First-principles data

In4PSb3 (#215), +1.5% [110] uniaxial strain
functional: DFT-PBEsol
remark: without LO-TO splitting
highest phonon wavenumber at q = 0 (without LO–TO splitting): 277 cm^-1

MoSeTe (P-6m2), -1.5% biaxial strain in the (0001) plane
functional: r2SCAN+D3(BJ)
remark: without LO-TO splitting
highest phonon wavenumber at q = 0 (without LO–TO splitting): 348 cm^-1

InTe (indium(II) telluride) (#140), +3% (001) biaxial strain
functional: DFT-PBE
remark: without LO-TO splitting
highest phonon wavenumber at q = 0 (without LO–TO splitting): 176 cm^-1

Cu3S4Sb (#217)
functional: AM05
remark: without LO-TO splitting
highest phonon wavenumber at q = 0 (without LO–TO splitting): 363 cm^-1
measured: Cu3S4Sb (I-42m): highest zone-centre phonon 344 cm⁻¹ (film, Raman)

Al4CuRu (#65)
functional: PET-MAD-S 1.6 (machine-learned potential)
remark: without LO-TO splitting
highest phonon wavenumber at q = 0 (without LO–TO splitting): 412 cm^-1

C4Si3Zr (#156)
functional: GFN1-xTB (tight binding)
remark: without LO-TO splitting
highest phonon wavenumber at q = 0 (without LO–TO splitting): 817 cm^-1

Fe2PdNi (P3m1)
functional: EAM (force field)
remark: without LO-TO splitting
highest phonon wavenumber at q = 0 (without LO–TO splitting): 265 cm^-1

BiCa2O6Ta (#123)
functional: DFT (LDA)
remark: without LO-TO splitting
highest phonon wavenumber at q = 0 (without LO–TO splitting): 831 cm^-1

CNTiV (#123)
functional: DFT-r2SCAN
remark: without LO-TO splitting
highest phonon wavenumber at q = 0 (without LO–TO splitting): 643 cm^-1

AgAlTe2 (P-3m1), +1.5% biaxial strain in the (0001) plane
functional: DFT-PBE
remark: without LO-TO splitting
highest phonon wavenumber at q = 0 (without LO–TO splitting): 257 cm^-1

SiBr3 (disilicon hexabromide) (#12)
functional: CHGNet 0.3.0+D3(BJ) (machine-learned potential)
remark: without LO-TO splitting
highest phonon wavenumber at q = 0 (without LO–TO splitting): 424 cm^-1

rock-salt YAs (Fm-3m)
functional: DFT-PBE
remark: without LO-TO splitting
highest phonon wavenumber at q = 0 (without LO–TO splitting): 177 cm^-1

CoINiP (#156)
functional: PET-OMat-S (machine-learned potential)
remark: without LO-TO splitting
highest phonon wavenumber at q = 0 (without LO–TO splitting): 398 cm^-1

Ge3Si5 (Cm)
functional: Tersoff (force field)
remark: without LO-TO splitting
highest phonon wavenumber at q = 0 (without LO–TO splitting): 512 cm^-1

epsilon-TiH2 (I4/mmm), -0.8% biaxial strain in the (001) plane
functional: PET-OMAD-S (machine-learned potential)
remark: without LO-TO splitting
highest phonon wavenumber at q = 0 (without LO–TO splitting): 1329 cm^-1

C, sheet, +2% uniaxial strain in its plane, at right angles to a shortest lattice vector, other dimensions held
functional: revPBE
remark: doubtful: the k-mesh, or the interpolation on it, may be too coarse; without LO-TO splitting
highest phonon wavenumber at q = 0 (without LO–TO splitting): 1509 cm^-1